DFT results

Compound	Symmetry	Case	Functional	Result	expt.
TiNbSr2O6	P4/mmm	-	MACE-MPA-0 (machine-learned potential)	bulk elastic modulus 173 GPa	-
2H-zinc(II) sulfide	-	-	RPBE+D3	V/N 19.6 Å³ per atom	volume = 19.81 Å³/atom (diffraction)
AlIr	Pm-3m	at the lattice parameters of NiAl	rev-vdW-DF2	C44 209.1 GPa; Poisson's ratio (Voigt–Reuss–Hill average) 0.326; longitudinal wave velocity of the polycrystalline aggregate 6.452 km s⁻¹; polycrystalline shear wave velocity 3.277 km s⁻¹; Debye temperature from elastic constants 478.6 K	-
Au4Li12SO11	Amm2	-	HSE06 hybrid DFT	calculated direct gap E_g,dir 3.021 eV	-